DFT results

Task: estimate the r2SCAN+U result for Be2MnO3 (Aea2).
Answer: maximum magnetic moment on an individual atom 4.09 μ_B, μ0M 0.00 T and magnetic energy difference ΔE = E_other − EFM (lowest-energy other order) -27 meV per magnetic atom

Q: What does DFT-PBE give for Rb2FeF6 (I4/mmm)?
A: The maximum magnetic moment on an individual atom is 2.99 μ_B and the μ0M is 0.28 T.

Q: What does DFT-r2SCAN give for monoclinic CoH5Mn3 (C2/c, monoclinic)?
A: The maximum magnetic moment on an individual atom is 3.18 μ_B, the μ0M is 0.00 T and the magnitude of the spin polarization at the Fermi level is 0.0 %.

Task: estimate the r2SCAN+U result for tetragonal GeO4V (I41md, tetragonal).
Answer: maximum magnetic moment on an individual atom 0.82 μ_B, μ0M 0.00 T and magnetic energy difference ΔE = E_other − EFM (lowest-energy other order) -2 meV per magnetic atom

Q: What does DFT-r2SCAN give for LiMnGaAs2 (P-4m2)?
A: The maximum magnetic moment on an individual atom is 3.95 μ_B, the μ0M is 0.00 T and the magnetic energy difference ΔE = E_other − EFM (lowest-energy other order) is -255 meV per magnetic atom.

Q: What does r2SCAN+U+rVV10 give for trigonal Br5Mn4N (P-3m1, trigonal) (remark: the magnetic order is undecided)?
A: The maximum magnetic moment on an individual atom is 4.55 μ_B, the μ0M is 0.00 T, the magnitude of the spin polarization at the Fermi level is 0.0 % and the magnetic energy difference ΔE = E_other − EFM (lowest-energy other order) is -155 meV per magnetic atom.

Task: estimate the DFT-r2SCAN result for rhombohedral As2BaNi2O8 (R-3, rhombohedral).
Answer: maximum magnetic moment on an individual atom 1.66 μ_B, μ0M 0.00 T and magnetic energy difference ΔE = E_other − EFM (lowest-energy other order) -4.1 meV per magnetic atom
When As2BaNi2O8 (R-3) is measured, the ordered moment is 2 μB (for Ni, 4.2 K, neutron diffraction).

Q: What does DFT-PBE give for tetragonal KS2V (I-42d, tetragonal)?
A: The maximum magnetic moment on an individual atom is 1.64 μ_B, the μ0M is 0.22 T, the magnitude of the spin polarization at the Fermi level is 100 % and the magnetic energy difference ΔE = E_other − EFM (lowest-energy other order) is 65 meV per magnetic atom.

Task: estimate the r2SCAN+U+rVV10 result for orthorhombic Cl3V (Fddd, orthorhombic).
Answer: maximum magnetic moment on an individual atom 1.76 μ_B, μ0M 0.25 T and magnetic energy difference ΔE = E_other − EFM (lowest-energy other order) 1 meV per magnetic atom

Q: What does DFT-r2SCAN give for GdPt2Cd7 (Pmmm) (remark: the magnetic order is undecided)?
A: The maximum magnetic moment on an individual atom is 7.02 μ_B, the μ0M is 0.00 T, the magnitude of the spin polarization at the Fermi level is 0.0 % and the magnetic energy difference ΔE = E_other − EFM (lowest-energy other order) is -3 meV per magnetic atom.

Task: estimate the DFT-r2SCAN result for rhombohedral MnNi2O6Te (R3, rhombohedral).
Answer: maximum magnetic moment on an individual atom 4.08 μ_B, μ0M 0.54 T and magnetic energy difference ΔE = E_other − EFM (lowest-energy other order) -24.9 meV per magnetic atom

Q: What does DFT-r2SCAN give for calcite-type FeBO3 (R-3c)?
A: The maximum magnetic moment on an individual atom is 3.94 μ_B, the μ0M is 0.00 T and the magnetic energy difference ΔE = E_other − EFM (lowest-energy other order) is -164.6 meV per magnetic atom.
When it is measured, the ordered moment is 4.7 μB (for Fe, 77 K) and the saturation magnetisation is 0.0115 T (300 K, weak net magnetisation of antiferromagnet).